First-principles data

germanium selenide, two-dimensional structure, uniaxially strained by +1.2% along a shortest lattice vector / PET-OMAD-S (machine-learned potential) (remark: without LO-TO splitting) / ω$_{max}$(Γ) 230 cm^-1
alpha-tin in Fd$\bar{3}$m / revTPSS (remark: without LO-TO splitting) / ω$_{max}$(Γ) 187 cm^-1 [expt.: Sn (diamond cubic (alpha-Sn), Fd-3m): highest zone-centre phonon 198 cm⁻¹ (film, 300 K, Raman spectroscopy)]